r²SCAN predicts that ScPd2In4 (P4/mmm) has a volume per atom of 20.4 A^3/atom.

HSE predicts that trigonal TiLaSbO$_6$ (P312) has a theoretical E$_g$ of 4.76 eV.

r²SCAN+rVV10 gives a (10$\bar{1}$)-oriented monoclinic SnHf$_3$O$_8$ surface (P2) a surface energy γ of 2.40 J/m².

r²SCANh predicts that LiNi2O4 (Imma) (remark: the magnetic order is undecided) has a total magnetic moment per atom of 0.14 μ_B/atom.

r²SCAN with the gap of HSE06, with independent particles gives trigonal Mg$_2$SrN$_2$ (P$\bar{3}$m1) a n$_{max}$ at 1310 nm of 2.31.

r²SCAN predicts that rhombohedral AlCo$_3$Sc$_2$ (R$\bar{3}$m) (remark: the magnetic order is undecided) has a total magnetic moment per atom of 0.00 μ_B/atom.

r²SCAN predicts that sulvanite Cu3NbTe4 (P-43m) has a ΔE$_f$ of -0.36 eV/atom.

r²SCAN gives ilmenite-type VCuO$_3$ (R$\bar{3}$) a bulk modulus of 168 GPa.

LDA predicts that CuAl2Se4 (I-4) has a density of 4.72 g/cm^3, an E$_{compound}$ − E$_{competing}$ phases of 73 meV/atom and an electronic DOS g(E$_F$) of 0.80 per eV per atom.

r²SCAN+DMFT at 600 K with a fixed double counting gives YMn4Ga4Al4 (I4/mmm) (double counting: fixed, kelvin: 600, wavelength: 633) an E$_g$ from paramagnetic DMFT optics of 0.0 eV, a 633 nm optical reflectivity within DMFT of 51 %, a DMFT-calculated linear absorption coefficient for 633 nm light of 56.4 per μm, an optical spectral weight ratio SW_DMFT/SW_band (0.5 eV cutoff) of 84 %, a DMFT-calculated solar-weighted absorptance of the optically smooth metal of 45 % and a visible light transmittance of a 10 nm metal film (DMFT) of 22 %.

an optimally tuned hybrid with spin-orbit coupling gives tetragonal MgCu$_2$SiS$_4$ (I$\bar{4}$2m) a theoretical E$_g$ of 3.35 eV. In the lab, MgCu2SiS4 (Pmn21) shows a band gap of 3.2 eV (powder, UV/Vis/NIR diffuse reflectance).

HSE predicts that monoclinic SnCdAg$_2$SeS$_3$ (Pc) (carriers: holes) has a smallest principal hole effective mass (HSE06) of 0.83 m0, a HSE06-calculated hole mass m$_h$ along the highest-mass direction of 1.50 m0, an assured hole density-of-states effective mass (HSE06) of 1.21 m0, a valence band complexity factor N$_v$*K* from HSE06 of 1.1, an assured N$_v$*K* for holes (HSE06) of 1.1 and a minimum same-k energy spacing between the topmost valence band and the next near the valence band maximum in HSE06 of 0.03 eV.

Boltzmann equation in r²SCAN predicts that Cu2SnSe2S (Cmc21) (remark: without scattering by electrons) has a ratio of the largest to the smallest principal lattice thermal conductivity at 300 K calculated with r2SCAN of 1.13, a r2SCAN phonon thermal conductivity κ$_{ph}$ in the direction of poorest heat conduction at 300 K of 5.21 W/(m K) and an average lattice thermal conductivity at 300 K from the Boltzmann transport equation with r2SCAN of 5.52 W/(m K).

Ziman's formula (on r²SCAN's electron-phonon coupling, with PBEsol's spin-orbit correction) gives cubic Ni$_2$Ta$_4$N (Fd$\bar{3}$m) a relative increase in electron-phonon resistivity with temperature at 300 K in r²SCAN (spin-orbit correction included, if any) of 0.367 % per K.

r²SCAN predicts that cubic Ca$_6$SiO$_8$ (Fm$\bar{3}$m) has a lattice contribution to the thermal conductivity along a at 300 K (Boltzmann transport, r2SCAN functional) of 7.65 W/(m K), a b-axis lattice thermal conductivity at 300 K from the Boltzmann transport equation with r2SCAN of 7.65 W/(m K), a κ$_L$ along c at 300 K (r2SCAN-BTE) of 7.65 W/(m K), a Λ$_{50}$ at 300 K (phonon BTE, r2SCAN) of 47.0 nm, an average LTC at 300 K excluding isotope scattering, from r2SCAN Boltzmann transport calculations of 7.76 W/(m K) and a 4ph scattering rate Γ$_{4ph}$ normalised by the total rate for heat-carrying modes at 300 K (BTE with r2SCAN force constants) of 3.8 %.

r²SCAN with the gap of HSE06, with independent particles predicts that monoclinic MoSc$_3$N$_4$ (P2/c) has an optical constant k of the film at 193 nm of 1.71 and an index of refraction of the film at 193 nm of 2.62.

r²SCAN gives Y2CrO6 (I-42m) (remark: without LO-TO splitting) a highest phonon wavenumber at q = 0 (without LO–TO splitting) of 980 cm⁻¹.

HSE gives monoclinic SrSeO$_4$ (P2$_1$/c) a theoretical minimum direct band gap of 5.99 eV.

r²SCAN predicts that a (001)-oriented orthorhombic Cu$_4$Pd surface (Cmmm) has a surface energy γ of 1.76 J/m².

Boltzmann equation in r²SCAN, with Sr's mass set to 138.9 predicts that SrLa2Te4 (I-42d) (temperature: 300, mass of: Sr, mass: 138.9) has a relative coherence contribution to the lattice thermal conductivity at 300 K (BTE, r2SCAN, one element's mass changed) of 18.59 %, a 4-phonon to total scattering rate ratio τ$_{4ph}$⁻¹/τ$_{tot}$⁻¹ for heat-carrying modes with one element's mass rescaled (phonon BTE, r2SCAN, 300 K) of 9.4 %, a phonon mean free path at 50% cumulative lattice thermal conductivity at 300 K (BTE, r2SCAN, one element's mass changed) of 8.2 nm, a lattice thermal conductivity along the a axis at 300 K from the Boltzmann transport equation in r2SCAN with the atomic mass of one element changed of 1.01 W/(m K), a κ$_L$ along b at 300 K (r2SCAN, phonon BTE, modified mass for one element) of 1.01 W/(m K) and a lattice thermal conductivity along the c axis at 300 K (BTE, r2SCAN, one element's mass modified) of 1.01 W/(m K).

r²SCAN+rVV10 predicts that tetragonal Ag$_2$BaGeS$_4$ (I$\bar{4}$2m) has a ΔE$_f$ of -0.93 eV/atom.

HSE predicts that Na2SnS2 (Pnma) has a theoretical E$_g$ of 0.95 eV.

AMSET without the carriers' screening of phonons (r²SCAN's bands fitted to HSE06's, with spin-orbit coupling) predicts that orthorhombic InS has a p-type carrier mobility at 600 K computed with AMSET of 24 cm2/V·s, an AMSET-calculated p-type power factor maximized over carrier concentration at 600 K of 6.8 μW/(cm K²), a S (AMSET, p = 10¹⁹ cm⁻³, T = 600 K) of 333 uV/K, a figure of merit zT at 600 K and optimal hole doping, using an assumed value of κ$_l$ of 0.33, a second-best-axis μ$_p$ at 600 K computed with AMSET of 27 cm2/V·s and an inverse hole lifetime due to polar phonons in the impurity-free crystal at 600 K of 141.4 per ps.

r²SCAN+rVV10 gives a (01$\bar{1}$8)-oriented rhombohedral Sr$_2$N surface (R$\bar{3}$m) a WF of 2.69 eV.